Calculated properties

Task: estimate the r²SCAN+rVV10 result for 1T-FeI$_{2}$ (remark: the magnetic order is undecided).
Answer: maximum on-site magnetic moment 3.54 μB and saturation magnetization 0.00 T
As measured, it has an ordered moment of 3.7 μB (for Fe).

Q: What does r2SCAN give for LaNi3In2 [P-62m] (remark: the magnetic order is undecided)?
A: The maximum on-site magnetic moment is 0.23 μB, the saturation magnetization is 0.05 T, the magnitude of the spin polarization at the Fermi level is 4 % and the energy change from FM to the most stable non-FM ordering is 3 meV per magnetic atom.

Q: What does r²SCAN+U give for CaMgFe$_{2}$Ti$_{2}$(PO$_{4}$)$_{6}$ [R3, no. 146]?
A: The maximum on-site magnetic moment is 4.03 μB, the saturation magnetization is 0.00 T and the energy change from FM to the most stable non-FM ordering is -17 meV per magnetic atom.

Task: estimate the r2SCAN result for Ag$_{8}$Mg$_{3}$Ga$_{4}$NbF$_{28}$ [P1, no. 1] (remark: the magnetic order is undecided).
Answer: maximum on-site magnetic moment 0.48 μB, saturation magnetization 0.02 T and energy change from FM to the most stable non-FM ordering 0.0 meV per magnetic atom

Q: What does r²SCAN+D4 give for AgBrF$_{5}$ [P-1, no. 2]?
A: The maximum on-site magnetic moment is 0.41 μB, the saturation magnetization is 0.00 T and the energy change from FM to the most stable non-FM ordering is -45 meV per magnetic atom.

Q: What does r2SCAN give for Rh$_{16}$HfW$_{7}$O$_{48}$ [Fmmm, no. 69] (remark: the magnetic order is undecided)?
A: The maximum on-site magnetic moment is 0.12 μB and the saturation magnetization is 0.03 T.

Q: What does r²SCAN+U give for FeO [C2/c]?
A: The maximum on-site magnetic moment is 3.39 μB, the saturation magnetization is 0.00 T and the energy change from FM to the most stable non-FM ordering is -54 meV per magnetic atom.
In experiments on FeO (Fm-3m), the ordered moment is 4.03 μB (for Fe, for the composition Fe₀.₉₉O, at 8 K, by neutron diffraction, on a powder).

Q: What does r²SCAN+rVV10 give for Hf$_{2}$Mn [I4/mcm, no. 140]?
A: The maximum on-site magnetic moment is 2.92 μB, the saturation magnetization is 0.00 T, the magnitude of the spin polarization at the Fermi level is 0.00 % and the energy change from FM to the most stable non-FM ordering is -77.9 meV per magnetic atom.

Q: What does r2SCAN give for Ti$_{8}$Si [C2/m, no. 12] (remark: the magnetic order is undecided)?
A: The maximum on-site magnetic moment is 0.43 μB, the saturation magnetization is 0.00 T and the magnitude of the spin polarization at the Fermi level is 0.00 %.

Task: estimate the r2SCAN result for FeB$_{2}$O$_{4}$ [C2/c, no. 15].
Answer: maximum on-site magnetic moment 3.51 μB, saturation magnetization 0.00 T and energy change from FM to the most stable non-FM ordering -10 meV per magnetic atom

Q: What does r2SCAN give for Mn$_{6}$Co$_{5}$Al [Cmmm, no. 65]?
A: The maximum on-site magnetic moment is 3.21 μB, the saturation magnetization is 2.06 T, the magnitude of the spin polarization at the Fermi level is 38 % and the energy change from FM to the most stable non-FM ordering is 57 meV per magnetic atom.

Task: estimate the r2SCAN result for Lu17Al6MoO36 [P1] (remark: the magnetic order is undecided).
Answer: maximum on-site magnetic moment 1.69 μB, saturation magnetization 0.05 T and energy change from FM to the most stable non-FM ordering 0.0 meV per magnetic atom

Task: estimate the r2SCAN result for CrTi$_{4}$S$_{8}$ [C2/m, no. 12].
Answer: maximum on-site magnetic moment 2.92 μB, saturation magnetization 0.00 T, magnitude of the spin polarization at the Fermi level 0.00 % and energy change from FM to the most stable non-FM ordering -58 meV per magnetic atom

Task: estimate the r²SCAN+rVV10 result for Gd$_{2}$Te$_{5}$ [Cmcm, no. 63] (remark: the magnetic order is undecided).
Answer: maximum on-site magnetic moment 7.07 μB, saturation magnetization 0.00 T, magnitude of the spin polarization at the Fermi level 0.00 % and energy change from FM to the most stable non-FM ordering -4 meV per magnetic atom

Task: estimate the r2SCAN result for Gd$_{3}$TaO$_{7}$ [Cmcm, no. 63] (remark: the magnetic order is undecided).
Answer: maximum on-site magnetic moment 6.88 μB, saturation magnetization 0.55 T and energy change from FM to the most stable non-FM ordering -3 meV per magnetic atom

Task: estimate the r2SCAN result for PdPt$_{3}$ [I4/mmm, no. 139].
Answer: maximum on-site magnetic moment 0.45 μB, saturation magnetization 0.28 T, magnitude of the spin polarization at the Fermi level 26 % and energy change from FM to the most stable non-FM ordering 4 meV per magnetic atom